First-principles data

rhombohedral Mg2HgZn2Te5 in R3m, #160
functional: HSE12
computed lowest direct bandgap: 1.703 eV

triclinic CsGeTaS5 in P-1, #2
functional: PBEsol
computed lowest direct bandgap: 0.810 eV

monoclinic GeSi3O8 in P2/m, #10
functional: GW (G0W0 from PBE)
computed lowest direct bandgap: 6.554 eV

SeO in Ama2
functional: r2SCAN-L
computed lowest direct bandgap: 0.741 eV

monoclinic SbGa3Se4Te2 in Cm, #8, +1.6% uniaxial deformation along [100], cell otherwise fixed
functional: GW (G0W0 from PBEsol)
computed lowest direct bandgap: 1.817 eV

orthorhombic MgPb2Hg2Te5 in Imm2, #44
functional: HSE06
computed lowest direct bandgap: 1.397 eV

monoclinic Ga3AlP4 in Cm, #8
functional: HSE06@PBE
computed lowest direct bandgap: 2.238 eV

cubic SiC2N4 in Pn-3m, #224, (001) plane strained biaxially by +3%
functional: DSH
remark: doubtful: the step to a band edge, which was taken from another method's bands, may not hold here
computed lowest direct bandgap: 7.526 eV

AlO in Imm2
functional: HSE06
computed lowest direct bandgap: 3.378 eV
shear modulus (VRH average): 48.10 GPa
polycrystalline Young's modulus (Hill): 126.5 GPa
Poisson's ratio (Voigt–Reuss–Hill average): 0.315
longitudinal sound velocity v_l (polycrystalline): 8.524 km s⁻¹
v_t (polycrystal): 4.431 km s⁻¹

rhombohedral PbHg2ZnTe4 in R3m, #160
functional: evGW0@r2SCAN
computed lowest direct bandgap: 0.775 eV

Cu4P3S4 in P-1
functional: HSE06
computed lowest direct bandgap: 2.225 eV

monoclinic SnGeSSe3 in P21/m, #11
functional: LDA
remark: doubtful: the gap is so narrow that the bands may be crossed or inverted
computed lowest direct bandgap: 0.262 eV

C40 CrSi2 in P6222, +2% uniaxial strain along [11-20], other dimensions held
functional: r2SCAN50
computed lowest direct bandgap: 4.367 eV
experiment: unstrained CrSi2 (P6222): smallest direct gap 0.67 eV (optical absorption)

LaTaO4 in Cmc21
functional: HSE06
computed lowest direct bandgap: 5.096 eV

bixbyite Y2O3
functional: LDA (VWN)
computed lowest direct bandgap: 4.017 eV
experiment: band gap 5.6 eV (cubic)

β-PbO in Pbcm, -1% uniaxial strain along [010]
functional: HSE06
computed lowest direct bandgap: 3.211 eV
median optical transition energy: 6.167 eV
experiment: unstrained PbO (P4/nmm): smallest direct gap 2.84 eV (300 K, optical absorption)

monoclinic BeHg2Te2Se in Cm, #8
functional: HSE06
computed lowest direct bandgap: 0.585 eV

monoclinic Sn3O4 in P21/c, #14, uniaxial strain ε = +1.5% along [001]
functional: B3LYP
computed lowest direct bandgap: 3.383 eV

RbHgNO3Cl2 in P63/mmc
functional: HSE06
computed lowest direct bandgap: 5.040 eV

orthorhombic InAl2B2Sb4As in Imm2, #44
functional: optPBE-vdW
computed lowest direct bandgap: 0.570 eV

Bi2Te3O10 in C2/c
functional: r2SCAN
computed lowest direct bandgap: 3.143 eV

trigonal IrSeF in P3m1, #156, using the IrSF cell parameters
functional: r2SCAN+D3(BJ)
computed lowest direct bandgap: 2.106 eV

CdSiP2 in I-42d, +1.5% biaxial strain in the (001) plane
functional: RS-DDH
computed lowest direct bandgap: 1.804 eV
experiment: unstrained CdSiP2 (chalcopyrite, I-42d): smallest direct gap 2.65 eV (293 K, thermoreflectance)

rhombohedral SrLa2SnO6 in R-3, #148, using the CaLa2SnO6 cell parameters
functional: r2SCAN
computed lowest direct bandgap: 5.123 eV